First-principles data

Ta$_2$O$_5$ (#5) / DFT-r2SCAN / wavenumber shift per unit pressure of the highest-lying mode: -3.6 cm-1/GPa / γ$_i$ of the highest-frequency mode: -0.24 / minimum of −∂ln ω$_i$/∂ln V over modes with ω$_i$ ≥ 50 cm-1: -0.82 / bulk modulus B: 51 GPa
γ-Cu$_3$Sn / DFT-r2SCAN / wavenumber shift per unit pressure of the highest-lying mode: 3.3 cm-1/GPa / γ$_i$ of the highest-frequency mode: 2.22 / minimum of −∂ln ω$_i$/∂ln V over modes with ω$_i$ ≥ 50 cm-1: 2.22 / bulk modulus B: 125 GPa; vs experiment: Cu3Sn (Pmmn): bulk modulus = 113.8 GPa (ultrasonic pulse-echo)
kagome-staircase Mn$_3$V$_2$O$_8$ / r2SCAN+U / wavenumber shift per unit pressure of the highest-lying mode: 2.3 cm-1/GPa / γ$_i$ of the highest-frequency mode: 0.30 / minimum of −∂ln ω$_i$/∂ln V over modes with ω$_i$ ≥ 50 cm-1: -0.1 / bulk modulus B: 112 GPa; vs experiment: bulk modulus = 116 GPa (high-pressure XRD to 12 GPa)
C15 ZrMo2 (Fd-3m) / DFT-r2SCAN / wavenumber shift per unit pressure of the highest-lying mode: 3.5 cm-1/GPa / γ$_i$ of the highest-frequency mode: 2.15 / minimum of −∂ln ω$_i$/∂ln V over modes with ω$_i$ ≥ 50 cm-1: 0.2 / bulk modulus B: 196 GPa; vs experiment: bulk modulus = 200.4 GPa (C15, sample with 5% Mo second phase, 0.7% porosity, ultrasonic velocities)
MnSn(BO3)2 (R-3) / r2SCAN+U / wavenumber shift per unit pressure of the highest-lying mode: 4.7 cm-1/GPa / γ$_i$ of the highest-frequency mode: 0.55 / minimum of −∂ln ω$_i$/∂ln V over modes with ω$_i$ ≥ 50 cm-1: -0.12 / bulk modulus B: 146 GPa
Ca6HfO8 (Fm-3m) / DFT-r2SCAN / wavenumber shift per unit pressure of the highest-lying mode: 2.7 cm-1/GPa / γ$_i$ of the highest-frequency mode: 0.48 / minimum of −∂ln ω$_i$/∂ln V over modes with ω$_i$ ≥ 50 cm-1: 0.48 / bulk modulus B: 109 GPa
Ba$_2$S$_3$ (#109) / r2SCAN+rVV10 / wavenumber shift per unit pressure of the highest-lying mode: -0.6 cm-1/GPa / γ$_i$ of the highest-frequency mode: -0.05 / minimum of −∂ln ω$_i$/∂ln V over modes with ω$_i$ ≥ 50 cm-1: -0.05 / bulk modulus B: 38 GPa
MoZn$_7$ (#225) / DFT-r2SCAN / wavenumber shift per unit pressure of the highest-lying mode: 4.6 cm-1/GPa / γ$_i$ of the highest-frequency mode: 2.22 / minimum of −∂ln ω$_i$/∂ln V over modes with ω$_i$ ≥ 50 cm-1: 1.4 / bulk modulus B: 118 GPa
CaZn$_{11}$ (#141) / DFT-r2SCAN / wavenumber shift per unit pressure of the highest-lying mode: 5.1 cm-1/GPa / γ$_i$ of the highest-frequency mode: 1.85 / minimum of −∂ln ω$_i$/∂ln V over modes with ω$_i$ ≥ 50 cm-1: 1.3 / bulk modulus B: 85 GPa
Zr$_6$O (#162) / DFT-r2SCAN / wavenumber shift per unit pressure of the highest-lying mode: 5.8 cm-1/GPa / γ$_i$ of the highest-frequency mode: 1.69 / minimum of −∂ln ω$_i$/∂ln V over modes with ω$_i$ ≥ 50 cm-1: 0.3 / bulk modulus B: 116 GPa
PdGeS$_3$ (#12) / r2SCAN+rVV10 / wavenumber shift per unit pressure of the highest-lying mode: 4.0 cm-1/GPa / γ$_i$ of the highest-frequency mode: 0.22 / minimum of −∂ln ω$_i$/∂ln V over modes with ω$_i$ ≥ 50 cm-1: -0.1 / bulk modulus B: 23 GPa
SrRh$_2$ (#227) / DFT-r2SCAN / wavenumber shift per unit pressure of the highest-lying mode: 5.5 cm-1/GPa / γ$_i$ of the highest-frequency mode: 3.01 / minimum of −∂ln ω$_i$/∂ln V over modes with ω$_i$ ≥ 50 cm-1: -0.2 / bulk modulus B: 118 GPa
Cu2MgSiSe3S (Cm) / DFT-r2SCAN / wavenumber shift per unit pressure of the highest-lying mode: 8.0 cm-1/GPa / γ$_i$ of the highest-frequency mode: 1.21 / minimum of −∂ln ω$_i$/∂ln V over modes with ω$_i$ ≥ 50 cm-1: -1.8 / bulk modulus B: 70 GPa
cementite-type Co$_3$C / DFT-r2SCAN / wavenumber shift per unit pressure of the highest-lying mode: 2.9 cm-1/GPa / γ$_i$ of the highest-frequency mode: 1.18 / minimum of −∂ln ω$_i$/∂ln V over modes with ω$_i$ ≥ 50 cm-1: 0.91 / bulk modulus B: 249 GPa; vs experiment: bulk modulus = 237 GPa (synchrotron XRD in a diamond anvil cell)
Rh$_2$Si (#62) / DFT-r2SCAN / wavenumber shift per unit pressure of the highest-lying mode: 1.7 cm-1/GPa / γ$_i$ of the highest-frequency mode: 1.08 / minimum of −∂ln ω$_i$/∂ln V over modes with ω$_i$ ≥ 50 cm-1: 0.86 / bulk modulus B: 232 GPa
antiperovskite Ca$_3$GeN / DFT-r2SCAN / wavenumber shift per unit pressure of the highest-lying mode: 11.2 cm-1/GPa / γ$_i$ of the highest-frequency mode: 1.94 / minimum of −∂ln ω$_i$/∂ln V over modes with ω$_i$ ≥ 50 cm-1: 0.4 / bulk modulus B: 61 GPa
MgAlBO$_4$ (#62) / DFT-r2SCAN / wavenumber shift per unit pressure of the highest-lying mode: 4.5 cm-1/GPa / γ$_i$ of the highest-frequency mode: 0.73 / minimum of −∂ln ω$_i$/∂ln V over modes with ω$_i$ ≥ 50 cm-1: 0.56 / bulk modulus B: 176 GPa
ZrPdSi (#62) / DFT-r2SCAN / wavenumber shift per unit pressure of the highest-lying mode: 3.7 cm-1/GPa / γ$_i$ of the highest-frequency mode: 1.76 / minimum of −∂ln ω$_i$/∂ln V over modes with ω$_i$ ≥ 50 cm-1: 1.48 / bulk modulus B: 171 GPa
VCoB$_3$ (#63) / DFT-r2SCAN / wavenumber shift per unit pressure of the highest-lying mode: 4.3 cm-1/GPa / γ$_i$ of the highest-frequency mode: 1.40 / minimum of −∂ln ω$_i$/∂ln V over modes with ω$_i$ ≥ 50 cm-1: 1.07 / bulk modulus B: 304 GPa
HfBeSi (#194) / DFT-r2SCAN / wavenumber shift per unit pressure of the highest-lying mode: 5.4 cm-1/GPa / γ$_i$ of the highest-frequency mode: 1.20 / minimum of −∂ln ω$_i$/∂ln V over modes with ω$_i$ ≥ 50 cm-1: 1.12 / bulk modulus B: 152 GPa
LaIr$_2$Ge$_2$ (#129) / DFT-r2SCAN / wavenumber shift per unit pressure of the highest-lying mode: 3.4 cm-1/GPa / γ$_i$ of the highest-frequency mode: 2.09 / minimum of −∂ln ω$_i$/∂ln V over modes with ω$_i$ ≥ 50 cm-1: 0.3 / bulk modulus B: 162 GPa
MnGa2O4 (Fd-3m) / r2SCAN+U / wavenumber shift per unit pressure of the highest-lying mode: 4.8 cm-1/GPa / γ$_i$ of the highest-frequency mode: 1.26 / minimum of −∂ln ω$_i$/∂ln V over modes with ω$_i$ ≥ 50 cm-1: 0.2 / bulk modulus B: 186 GPa
hexagonal GaTe (#194) / r2SCAN+rVV10 / wavenumber shift per unit pressure of the highest-lying mode: 5.7 cm-1/GPa / γ$_i$ of the highest-frequency mode: 0.45 / minimum of −∂ln ω$_i$/∂ln V over modes with ω$_i$ ≥ 50 cm-1: 0.32 / bulk modulus B: 23 GPa; vs experiment: GaTe (C2/m): bulk modulus = 36.1 GPa (high-pressure diffraction)
CuAl2-type Ta$_2$Ni / DFT-r2SCAN / wavenumber shift per unit pressure of the highest-lying mode: 2.5 cm-1/GPa / γ$_i$ of the highest-frequency mode: 1.65 / minimum of −∂ln ω$_i$/∂ln V over modes with ω$_i$ ≥ 50 cm-1: 1.0 / bulk modulus B: 231 GPa
Zn(NH$_3$)CO$_3$ (#33) / r2SCAN+rVV10 / wavenumber shift per unit pressure of the highest-lying mode: 1.8 cm-1/GPa / γ$_i$ of the highest-frequency mode: 0.01 / bulk modulus B: 23 GPa
Sr3SnSe4 (Pmm2) / r2SCAN+rVV10 / wavenumber shift per unit pressure of the highest-lying mode: 5.7 cm-1/GPa / γ$_i$ of the highest-frequency mode: 1.50 / minimum of −∂ln ω$_i$/∂ln V over modes with ω$_i$ ≥ 50 cm-1: -1.0 / bulk modulus B: 45 GPa
Ca2AuN (Cmcm) / DFT-r2SCAN / wavenumber shift per unit pressure of the highest-lying mode: 7.5 cm-1/GPa / γ$_i$ of the highest-frequency mode: 1.04 / minimum of −∂ln ω$_i$/∂ln V over modes with ω$_i$ ≥ 50 cm-1: 0.14 / bulk modulus B: 65 GPa
ullmannite-type BiIrTe / DFT-r2SCAN / wavenumber shift per unit pressure of the highest-lying mode: 3.2 cm-1/GPa / γ$_i$ of the highest-frequency mode: 2.10 / minimum of −∂ln ω$_i$/∂ln V over modes with ω$_i$ ≥ 50 cm-1: 0.5 / bulk modulus B: 120 GPa
SrPt$_2$Ge$_2$ (#129) / DFT-r2SCAN / wavenumber shift per unit pressure of the highest-lying mode: 4.0 cm-1/GPa / γ$_i$ of the highest-frequency mode: 2.08 / minimum of −∂ln ω$_i$/∂ln V over modes with ω$_i$ ≥ 50 cm-1: 0.5 / bulk modulus B: 110 GPa
ordered AlSb$_{0.25}$As$_{0.75}$ (#215) / r2SCAN+rVV10 / wavenumber shift per unit pressure of the highest-lying mode: 4.6 cm-1/GPa / γ$_i$ of the highest-frequency mode: 0.82 / minimum of −∂ln ω$_i$/∂ln V over modes with ω$_i$ ≥ 50 cm-1: -1.4 / bulk modulus B: 71 GPa
SrCaSi (#62) / DFT-r2SCAN / wavenumber shift per unit pressure of the highest-lying mode: 8.0 cm-1/GPa / γ$_i$ of the highest-frequency mode: 1.21 / minimum of −∂ln ω$_i$/∂ln V over modes with ω$_i$ ≥ 50 cm-1: 0.4 / bulk modulus B: 37 GPa
chalcopyrite CuGaS2 (I-42d) / DFT-r2SCAN / wavenumber shift per unit pressure of the highest-lying mode: 6.2 cm-1/GPa / γ$_i$ of the highest-frequency mode: 1.47 / minimum of −∂ln ω$_i$/∂ln V over modes with ω$_i$ ≥ 50 cm-1: 0.0 / bulk modulus B: 86 GPa; vs experiment: bulk modulus = 96 GPa (gallite, isothermal, static compression)